First-principles data

A neutral Ni-on-Y antisite (site 1 of 2) in YNiP in P63/mmc (36-atom cell, from the pure elements) was studied in DFT-HSE06 (remark: doubtful: it includes the strain energy of another functional's geometry), where its energy of formation equals 4.4 eV.
Hf_{Nb} (site 2 of 2) in bismuth niobate in #2 (1-in-4 replacement) was studied in DFT-HSE06, where its computed largest spacing between adjacent energy levels near the Fermi level equals 2.538 eV, its computed highest occupied to lowest unoccupied eigenvalue gap equals 0.712 eV, its total spin moment per cell equals 1 μB and its max. atomic spin moment m_s equals 0.198 μB. Experimentally, BiNbO4 (P-1) has an optical gap of 3.36 eV (at an unstated temperature, by diffuse reflectance, on a polycrystal).
A two-dimensional structure of TaWS4 in #59 (2-layer) was studied in rVV10, where its cleavage energy E_cl equals 0.5 J/m^2.
Within optB88-vdW, Mo5Cr3N8 in P3m1 is found to have a DOS within ~0.4 eV of E_F of 0.575 states/eV per atom.
Within DFT-PBEsol, the (11-20) surface of ordered In0.8Ga0.2As in #160 (8.5 Å thick film) is found to have a CBM depth below vacuum of 4.0 eV.
Within DFT-PBEsol, Mo3W5N8 in C2/m is found to have a DOS within ~0.4 eV of E_F of 0.359 states/eV per atom, a highest zone-center phonon frequency of the computed cell of 615.5 cm^-1 and an alloy formation enthalpy from the P63/mmc parent compounds MoN and WN of -0.358 meV atom⁻¹.
Within DFT-PBEsol, the (001) surface of manganese diantimonide in #205 (9.7 Å thick film) is found to have an E_surf of 0.3 J/m^2.
The (11-20) surface of BeZnS2 in Cm (5.4 Å film) was studied in MS1, where its CBM depth below vacuum equals 3.5 eV.
Al_{Ge} in Fe5Ge3 in #193 (1-in-12 replacement) was studied in optB86b-vdW (remark: doubtful: it includes the strain energy of another functional's geometry), where its substitutional energy equals -0.4 eV.
Ga substituting for Au in Au12Ge in Im-3 (1 in 24) was studied in r2SCAN+rVV10+SOC (remark: doubtful: it includes the strain energy of another functional's geometry), where its substitutional energy equals -0.6 eV.
The (10-11) surface of cadmium oxide in #194 (8.2 Å thick film) was studied in DFT (LDA) (remark: doubtful: it includes the strain energy of another functional's geometry), where its E_surf equals 1.3 J/m^2. Experiment gives CdO (Fm-3m) a mean surface energy of 0.5 J/m² (rough surface enthalpy from heat of dissolution of powder, heat of solution calorimetry).
Within DFT-PBEsol, InGa3Al8As12 in #8 is found to have a hole conductivity effective mass (directional harmonic mean) of 0.180 mₑ and an alloy formation enthalpy from the Imm2 parent compounds InAl2As3 and GaAl2As3 of 1.597 meV atom⁻¹.